DFT results

AuO2F6 in #2, [100] axis strained uniaxially by -2% by rev-vdW-DF2 (remark: doubtful: the average over energy may be far from the value at the Fermi level itself, and can even change the other way) → density of states within about 0.2 eV of the Fermi level 0.969 states/eV per atom
V2WCN2 in #38, (001) biaxial strain, ε_∥ = +4.5%, ε_⊥ = 0 by DFT (PBEsol) → density of states within about 0.2 eV of the Fermi level 0.119 states/eV per atom, energy relative to the unstrained cell 97.53 meV/atom, mean in-plane stress, positive in tension 34.36 GPa
B2 ScCd in Pm-3m, at 1 GPa by DFT (PBE) → density of states within about 0.2 eV of the Fermi level 1.070 states/eV per atom, mean Fermi velocity 3.285 10⁵ m/s, shear modulus (Hill average) 34.43 GPa, Young's modulus (Hill average) 89.09 GPa, elastic constant C11 91.77 GPa, elastic constant C12 61.99 GPa
NaBaNbBiO6 in #216, at 12 GPa by DFT (PBEsol) → density of states within about 0.2 eV of the Fermi level 0.166 states/eV per atom
BaCuRuAs2 (barium copper ruthenium arsenide) in #119, [001] axis strained uniaxially by +3% by DFT (PBEsol) → density of states within about 0.2 eV of the Fermi level 0.774 states/eV per atom
intermetallic Cu2In3Sn in #38 by SCAN → density of states within about 0.2 eV of the Fermi level 0.355 states/eV per atom
hcp Al in P63/mmc, -0.5% biaxial strain in the (0001) plane by DFT (PBEsol) → density of states within about 0.2 eV of the Fermi level 0.422 states/eV per atom, mean Fermi velocity 14.69 10⁵ m/s
ScNbCo2Sn2 in R3m by DFT (PBEsol) → density of states within about 0.2 eV of the Fermi level 1.152 states/eV per atom
ScGaGe (scandium gallium germanide) in #194 by r2SCAN meta-GGA → density of states within about 0.2 eV of the Fermi level 0.489 states/eV per atom
Nb3N2 (niobium nitride) in #166, +3% isotropic strain within the (0001) plane by DFT (PBE) → density of states within about 0.2 eV of the Fermi level 0.525 states/eV per atom, energy relative to the unstrained cell 27.59 meV/atom, mean in-plane stress, positive in tension 11.28 GPa
gamma-nickel by r2SCAN meta-GGA → density of states within about 0.2 eV of the Fermi level 1.251 states/eV per atom, mean Fermi velocity 3.498 10⁵ m/s, spin polarisation near the Fermi level -77.43 %, largest spin moment on one atom 0.746 μB [lab value: ordered moment 0.62 μB (for Ni, neutron scattering)]
L10 NiFe in P4/mmm, +1.2% biaxial strain in the (001) plane by DFT-LDA → density of states within about 0.2 eV of the Fermi level 0.736 states/eV per atom, mean Fermi velocity 3.961 10⁵ m/s, spin polarisation near the Fermi level -29.06 %, largest spin moment on one atom 2.468 μB [lab value: unstrained Fe0.5Ni0.5 (alloy, Fm-3m): ordered moment 2.54 μB (single crystal, for Fe, 300 K, disordered, neutron scattering)]
WGeSi in Cmcm by DFT (PBE) (remark: doubtful) → density of states within about 0.2 eV of the Fermi level 0.144 states/eV per atom
LaI2 (lanthanum diiodide), two-dimensional structure by PBE+D3 → density of states within about 0.2 eV of the Fermi level 0.402 states/eV per atom
Cu2CdSnO4 (copper cadmium tin oxide) in #164, [1-100] axis strained uniaxially by -3% by DFT (PBEsol) (remark: doubtful) → density of states within about 0.2 eV of the Fermi level 0.421 states/eV per atom
LaMn2Si2 (lanthanum manganese silicide) in #139 by DFT (PBEsol) → density of states within about 0.2 eV of the Fermi level 0.617 states/eV per atom, spin polarisation near the Fermi level -15.99 %, largest spin moment on one atom 2.002 μB [lab value: ordered moment 2.4 μB (for Mn, roughly, the total moment in a canted structure, at 2 K, by neutron diffraction)]
fluorite-type Al2Cu by SCAN → density of states within about 0.2 eV of the Fermi level 0.267 states/eV per atom, mean Fermi velocity 11.90 10⁵ m/s
HgPbO3 in R32, -2% biaxial strain in the (0001) plane by LAK (remark: doubtful) → density of states within about 0.2 eV of the Fermi level 0.086 states/eV per atom
TaInS2 (tantalum indium sulfide) in #194 by DFT (PBEsol) → density of states within about 0.2 eV of the Fermi level 0.346 states/eV per atom
TbRhSi3 in I4mm by DFT (PBEsol) → density of states within about 0.2 eV of the Fermi level 1.509 states/eV per atom, spin polarisation near the Fermi level -80.83 %, largest spin moment on one atom 5.814 μB
RuNbO4 (ruthenium niobium oxide) in #65, uniaxially strained by +2.4% along [010], zero transverse strain by DFT (PBEsol) → density of states within about 0.2 eV of the Fermi level 0.709 states/eV per atom, energy relative to the unstrained cell 8.475 meV/atom, uniaxial stress, positive in tension 10.14 GPa
FeMoSi2 (iron molybdenum silicide) in #4 by DFT-LDA → density of states within about 0.2 eV of the Fermi level 0.778 states/eV per atom, spin polarisation near the Fermi level 2.65 %, largest spin moment on one atom 0.517 μB
CdI2-type nickel ditelluride by DFT-LDA → density of states within about 0.2 eV of the Fermi level 0.562 states/eV per atom
tetragonal lanthanum dicarbide in #139 by DFT (PBEsol) → density of states within about 0.2 eV of the Fermi level 0.331 states/eV per atom, mean Fermi velocity 7.471 10⁵ m/s
InBNSb in P3m1 by DFT-LDA → density of states within about 0.2 eV of the Fermi level 0.313 states/eV per atom
Sr2BiNbO6 (strontium bismuth niobium oxide) in #123 by r2SCAN meta-GGA → density of states within about 0.2 eV of the Fermi level 0.128 states/eV per atom
PtTi3Si4 (platinum titanium silicide) in #38 by DFT (PBEsol) → density of states within about 0.2 eV of the Fermi level 0.623 states/eV per atom
intermetallic EuPdCdIn in #216 by DFT (PBEsol) → density of states within about 0.2 eV of the Fermi level 1.471 states/eV per atom, mean Fermi velocity 2.416 10⁵ m/s, spin polarisation near the Fermi level 59.14 %, largest spin moment on one atom 6.482 μB
intermetallic MnCoPtNi in #47, (001) biaxial strain, ε_∥ = +4.5%, ε_⊥ = 0 by r2SCAN meta-GGA → density of states within about 0.2 eV of the Fermi level 0.530 states/eV per atom, mean Fermi velocity 4.864 10⁵ m/s, spin polarisation near the Fermi level -40.62 %, largest spin moment on one atom 3.930 μB
CaCuAlSb2 (calcium copper aluminum antimonide) in #156, +1.5% isotropic strain within the (0001) plane by r2SCAN meta-GGA → density of states within about 0.2 eV of the Fermi level 0.060 states/eV per atom
intermetallic TaMo in #166, +3% isotropic strain within the (0001) plane by rev-vdW-DF2 → density of states within about 0.2 eV of the Fermi level 0.807 states/eV per atom, mean in-plane stress, positive in tension 9.553 GPa
Co4HfZrSi4 (cobalt hafnium zirconium silicide) in #65, [010] axis strained uniaxially by -3% by r2SCAN meta-GGA → density of states within about 0.2 eV of the Fermi level 0.540 states/eV per atom